DFT results

Fe3Co (P2/m) by DFT-r2SCAN → volume per atom 11.5 Å3/atom
RbAcGeO₄ (P2₁/m) by DFT-r2SCAN → volume per atom 19.4 Å3/atom
Hf₃Co₈Ni (R3m) by DFT-r2SCAN → volume per atom 13.1 Å3/atom
NiSnTeO6 (P-31c) by r2SCAN+U → volume per atom 11.5 Å3/atom
ZnCrPuO₆ (P3̄1c) by DFT-r2SCAN → volume per atom 11.3 Å3/atom
KLiOsBr6 (P-31c) by r2SCAN+rVV10 → volume per atom 30.3 Å3/atom
Li₂CrVS₄ (C2/m) by DFT-r2SCAN → volume per atom 15.8 Å3/atom
GdCu2Ge2 (I4/mmm) by DFT-r2SCAN → volume per atom 16.9 Å3/atom
Cr₂Te₄O₁₁ (P2₁/c) by r2SCAN+U → volume per atom 15.1 Å3/atom; vs experiment: volume = 14.93 Å³/atom (diffraction)
Cu₃GaGe (Pmmn) by DFT-r2SCAN → volume per atom 13.8 Å3/atom
NbFeRh6 (P4/mmm) by DFT-r2SCAN → volume per atom 14.0 Å3/atom
K3AmSb2O6 (P-3m1) by DFT-r2SCAN → volume per atom 19.5 Å3/atom